Compound; Space group; System; Functional; Theoretical band gap [eV]; observed
BiSCl; P3m1; -; MVS; 2.21; BiSCl (SbSI type, Pnma): band gap 1.89 eV
InAlAsSb; Pmm2; +1.2% uniaxial strain along [010]; HISS+SOC; 1.08; -
In6P3Sb2As; C2/m; -; HISS+SOC; 0.00; -
CdZn2O3; P31m; on the lattice of MgZn2O3; CAM-B3LYP; 4.96; -
ordered Mg0.5Cd0.25Zn0.25O; Cm; +0.5% biaxial strain in the (001) plane; HISS; 3.81; -
gamma-GaSe; -; -; HSE06+D3(BJ); 1.85; band gap 2.0 eV
Au3NbTe4; P-43m; -2% biaxial strain in the (110) plane; PBEsol; 0.91; -
YNbO4; C2/m; -; r2SCAN; 3.84; YNbO4 (C2/c): optical gap 4.4 eV (luminescence excitation spectrum)
Fe3Zn; P-6m2; -; r²SCAN+rVV10; 0.00; -
Lu3AlC; Pm-3m; on the lattice of Y3AlC; r2SCAN; 0.00; -
VGa; Cmcm; +0.75% biaxial strain in the (001) plane; HSE06; 0.00; unstrained VGa (phase not stated): band gap 0 eV (a metal, no gap)
InGeTe; R-3m; -; r²SCAN0+SOC; 0.40; -
zinc blende CdS; F-43m; -2% uniaxial strain along [001]; vdW-DF-cx; 0.97; unstrained CdS (sphalerite, F-43m): band gap 2.42 eV (298 K)
Ti4NbC4; I4/m; -; HSE06; 0.00; -
Ge5Sn3C6; Cm; -; PBEsol; 0.00; -
HfGaSi; Imma; -; r²SCAN+SOC; 0.00; -
AuCuAl2O4; P-6m2; -; HSE06; 2.23; -
ordered Ge0.25Sn0.75O2; C2/m; on the lattice of HfSn3O8; LDA; 0.39; -
GeSiCSn; R3m; -; HSE06; 0.00; -
ScTaP2; I4_1/amd; -; LDA; 0.00; -
ordered In0.8Ga0.2As; Imm2; -; rev-vdW-DF2; 0.00; In0.8Ga0.2As (alloy, zinc blende, F-43m): band gap 0.55 eV (film, 77 K, photoluminescence)
Na2Te; P4/nmm; -; DD-r²SCANH; 3.18; -
Ti3RuCN3; P4mm; -; optB88-vdW; 0.00; -
BaSi2; P6/mmm; -3% biaxial strain in the (11-20) plane; MS-B86bl; 0.00; unstrained BaSi2 (Pnma): band gap 1.24 eV (diffuse reflectance)
Al5NPAs3; Cm; -; evGW0@r²SCAN; 1.50; -
Sc3Rh2Ag; P4/mmm; -; HSE06; 0.00; -
NaLiSrBr4; Cm; at 4 GPa; DD-RSH-CAM; 7.07; -
Ga2AlN3; P3m1; at 20 GPa; GW (G0W0@HSE06); 4.81; Ga2AlN3 (alloy, P63mc): band gap 4.09 eV (film, photoluminescence peak)
Pb2CdSeTe2; Imm2; -; PBEsol; 0.00; -
BaRuCdH6; Cm; -; DD-PBE0; 2.17; -
In2Ge2Te7; Fd-3m; -; LDA; 0.00; -
Cs2AuCl; Cmcm; -; HSE06; 1.04; -